Simulation summary

Q: What does DD-RSH-CAM with spin-orbit coupling give for MgCdZn2S4 (I-42m, tetragonal)?
A: The computed difference between the lowest direct and fundamental band gaps (E_dir − Eg) in DD-RSH-CAM is 0.00 eV.

Task: estimate the HSE06 hybrid DFT result for perovskite YTiO3 (Pnma, orthorhombic).
Answer: magnetic moment 0.20 μB/atom
As measured, it has a saturation moment per atom of 0.16 μB (orthorhombic GdFeO3-type perovskite, single crystal, magnetometry).

Q: What does r2SCAN meta-GGA give for Al36(CN)N35 (Cm, monoclinic)?
A: The D_calc is 3.25 g/cm³ and the cohesion energy is 5.76 eV/atom.

Task: estimate the r2SCANh result for Sr16Ge16O47S (I4/mmm, tetragonal).
Answer: computed band gap with SOC 1.17 eV, D_calc 6.26 g/cm³ and decomposition energy ΔEd (compound minus competing phases) 123 meV atom⁻¹

Task: estimate the r2SCAN meta-GGA result for Sr8Fe8O23 (I4/mmm, tetragonal) (remark: the magnetic order is undecided).
Answer: magnetic moment 0.41 μB/atom

Task: estimate the r2SCAN meta-GGA result for Cd16RuSi15N32 (P1, triclinic).
Answer: shear modulus 89 GPa and Young's modulus of elasticity 231 GPa

Q: What does r2SCAN+rVV10 give for CaBi3O6 (C2/c, monoclinic)?
A: The D_calc is 7.81 g/cm³, the decomposition energy ΔEd (compound minus competing phases) is 69 meV atom⁻¹ and the cohesion energy is 4.34 eV/atom.

Task: estimate the r2SCAN meta-GGA result for the (112) surface of BeGeP2 (I-42d) (remark: may be polar).
Answer: surface energy σ 1.33 J/m²

Q: What does r2SCAN+D4 give for Y3C2 (P-3m1, trigonal)?
A: The computed VBM–CBM gap is 0.00 eV.

Task: estimate the r2SCAN+rVV10 result for Sc3ZrN4 (Cmmm, orthorhombic).
Answer: heat of formation -2.24 eV/atom

Task: estimate the r2SCAN meta-GGA result for Pr2TeO6 (P212121, orthorhombic).
Answer: shear modulus 55 GPa and Young's modulus of elasticity 143 GPa

Q: What does HSE06 hybrid DFT give for SnNb2O6 (C2/c)?
A: The computed minimum vertical gap between the valence and conduction bands is 2.78 eV, the D_calc is 5.69 g/cm³ and the decomposition energy ΔEd (compound minus competing phases) is -7 meV atom⁻¹.

Q: What does r2SCAN meta-GGA give for Ba6Mg23 (Fm-3m, cubic)?
A: The D_calc is 2.61 g/cm³, the decomposition energy ΔEd (compound minus competing phases) is -3 meV atom⁻¹, the cohesion energy is 1.86 eV/atom and the total density of states (TDOS) at EF is 0.63 per eV per atom.

Q: What does HSE06 hybrid DFT give for Ba3Sn2O7 (I4/mmm)?
A: The computed minimum vertical gap between the valence and conduction bands is 3.87 eV.

Q: What does r2SCAN meta-GGA give for Y3Mo(PO4)4 (P1, triclinic)?
A: The V/N is 11.4 Å³ per atom.

Q: What does r2SCAN meta-GGA give for Y3Cu2Ga (Cmcm, orthorhombic)?
A: The heat of formation is -0.38 eV/atom.

Q: What does r2SCAN meta-GGA give for the (0 1 1) face of Zr5Ti7O24 (Pc, monoclinic)?
A: The surface energy σ is 1.47 J/m².

Q: What does an estimate of Ce³⁺'s light (r2SCAN+U ΔSCF and a learned potential's force constants) give for Sr2TeF2 (I4/mmm, tetragonal)?
A: The estimated Stokes shift of the Ce³⁺ emission is 0.17 eV and the estimated FWHM of each of the two Ce³⁺ emission bands at 300 K is 160 meV.

Task: estimate the the study of a defect in HSE06 (with r2SCAN's lattice and size correction) result for Ni vacancy in half-Heusler TiNiSn (F-43m).
Answer: depth of the defect donor level from the conduction band edge (HSE06 hybrid functional) 0.45 eV and deepest defect level from the nearest band edge (HSE06) 0.15 eV

Q: What does HSE06 hybrid DFT give for Cu2ZnGeTe3S (Cm, monoclinic)?
A: The computed minimum vertical gap between the valence and conduction bands is 0.66 eV.

Q: What does r2SCAN meta-GGA give for C15 HfW2 (remark: +0.08 eV on another face)?
A: The r²SCAN relative adsorption energy ΔΔE_ads(H2O − NH3) is 0.438 eV.

Task: estimate the r2SCAN+rVV10 result for In2SbP (I-42d).
Answer: heat of formation -0.26 eV/atom

Task: estimate the BEEF-vdW result for F in an interstitial position in ScHf5 (P-62m, hexagonal).
Answer: binding energy of an extra fluorine atom to the host lattice 3.62 eV, relaxation volume Ω_rel of an interstitial fluorine atom 7.3 Å3 and ΔM_tot of the cell on adding one F atom 0.00 μB

Q: What does r2SCAN meta-GGA give for the (10-10) surface of KCu4S4 (P-3m1)?
A: The workfunction is 3.96 eV.

Task: estimate the r2SCAN meta-GGA result for PbO (P4/nmm, tetragonal) (spin-unpolarized).
Answer: D_calc 8.74 g/cm³ and cohesion energy 4.08 eV/atom
Measurements on PbO (red, P4/nmm) find a cohesive energy of 3.4214 eV per atom (0 K). Measurements on PbO (red, tetragonal (litharge), P4/nmm) find a density of 9.35 g/cm³ (303 K, X-ray).

Task: estimate the r2SCAN meta-GGA result for P in an interstitial position in RbAg3Al2 (Cmcm, orthorhombic).
Answer: ΔM_tot of the cell on adding one P atom 0.00 μB

Q: What does HSE06 hybrid DFT give for Ca4Zr4Ge7RuO28 (P1, triclinic)?
A: The computed VBM–CBM gap is 2.90 eV.

Task: estimate the r2SCAN+rVV10 result for Li2BaSi (Pmmn).
Answer: magnetic moment 0.00 μB/atom

Q: What does r2SCAN meta-GGA give for the (1 0 3) face of HfTi2C3 (Immm, orthorhombic)?
A: The surface energy σ is 1.77 J/m².

Q: What does r2SCAN meta-GGA give for NaCu7Ga8O16 (P1, triclinic)?
A: The D_calc is 5.49 g/cm³, the decomposition energy ΔEd (compound minus competing phases) is 154 meV atom⁻¹ and the cohesion energy is 4.44 eV/atom.

Task: estimate the r2SCAN meta-GGA result for Ba3SrMg2Si4O14 (Cm, monoclinic).
Answer: magnetic moment 0.00 μB/atom

Q: What does r2SCANh give for In5SnSb3Te (P1, triclinic)?
A: The V/N is 35.4 Å³ per atom.